ordered Mg0.4Zn0.6Se (space group R3m, #160) by HSE06 → computed min. direct gap 2.539 eV
VSe (space group Cmcm, #63) by PBEsol → lattice parameter along the a axis 3.781 Å, unit-cell parameter b 5.962 Å, unit-cell parameter c 5.936 Å, crystal density 6.449 g/cc, average nearest-neighbor distance 2.552 Å
CoCu (space group Pm-3m, #221), under 10 GPa by EAM (force field) → enthalpy relative to the Cmmm phase 17.57 meV atom⁻¹
LiPt7 (space group Fm-3m) by PBEsol → crystal density 19.60 g/cc, average nearest-neighbor distance 2.739 Å, lattice parameter along the a axis 7.748 Å, mean distance between the platinum site and the 12 closest atoms 2.739 Å [expt.: a = 7.725 Å (diffraction)]
24R-SiC, [0001] axis strained by +1.5%, remaining dimensions unchanged by LDA → average nearest-neighbor distance 1.884 Å, d_min(Si–first shell) 1.883 Å, longest Si–X distance (X = first-shell neighbor) 1.907 Å
Hf2Ag (space group I4/mmm, #139), (001) plane strained biaxially by +3% by r²SCAN (remark: doubtful: differences from other cells or methods may come from unequal k-meshes, smearings or other settings) → lowest optical phonon frequency at Γ (imaginary shown as negative) 105.1 cm⁻¹
HfSnO4 (space group Cmmm), -0.5% biaxial strain in the (001) plane by PET-OMat-S (machine-learned potential) → cell volume per atom 12.6 Å^3/atom
hexagonal WO3 (space group P6/mmm, #191) by PBE0 → computed min. direct gap 2.939 eV [expt.: WO3 (P21/c): smallest direct gap = 3.5 eV (direct optical gap, photoelectrochemical)]
RhPt3Al6 (space group P3m1, #156) by PET-OMat-S (machine-learned potential) → cell volume per atom 16.1 Å^3/atom
YScAlN3 (space group Cm, #8) by r²SCAN → cell volume per atom 11.5 Å^3/atom
InGaAl2Se6 (space group R3, #146), ε_[11-20] = +1%, uniaxial by PBEsol → computed electronic band gap 0.17 eV
zincblende Si0.5Ge0.5 (space group F-43m, #216) by GFN1-xTB (tight binding) → computed min. direct gap 1.856 eV